Simulation summary

Formula & Space group & System & Functional & Remark & Result & measured \\
\hline
CuAu-ordered Ga₀.₅In₀.₅P & - & - & PBE & - & formation energy -0.30 eV atom⁻¹ & - \\
Ti₂CoRuPt₂Cu₂ & Pmmm, No. 47 & 1/1 SL & PBEsol & doubtful & DOS near EF (about ±0.4 eV) 0.486 states/eV per atom; electron spin polarization in an energy window around EF -7.59 % & - \\
Fe₂PtPd & Pmmm, No. 47 & - & revPBE & - & magnetic moment 1.63 μ_B/atom & - \\
VCrMo2N4 & P-3m1 & 2 + 2 superlattice & MACE-MPA-0 (machine-learned potential) & - & average volume per atom 9.4 Å^3/atom & - \\
tetragonal barium titanate & P4mm, No. 99 & - & PBE & - & computed Eg 1.81 eV & band gap 3.1 eV (powder, diffuse reflectance) \\
GeBrI & - & two-dimensional structure & PBE & doubtful & E_vac − E_CBM 4.06 eV & - \\
Ti₂InN & P6₃/mmc, No. 194 & - & rSCAN & - & DOS near EF (about ±0.4 eV) 0.507 states/eV per atom & - \\
indium sulfide & - & two-dimensional structure, double layer, interlayer rotation 180°, S–S eclipsed across the interface & PBE+D3 & - & interlayer binding energy of the bilayer 0.195 J m-2 & - \\
GaCBr & - & two-dimensional structure, bilayer, parallel stacking, Br over Br & PBE+D3(BJ)+SOC & doubtful & DOS near EF (about ±0.2 eV) 0.135 states/eV per atom & - \\
ZrSSe & - & two-dimensional structure & LDA (VWN) & - & computed Eg 0.52 eV & - \\
PbGeSn2S2Se2 & P4/mmm & 3 + 3 superlattice & LDA & - & average volume per atom 23.7 Å^3/atom & - \\
PtNiGe₂ & Pmn2₁, No. 31 & - & PBE & - & DOS near EF (about ±0.4 eV) 0.338 states/eV per atom & - \\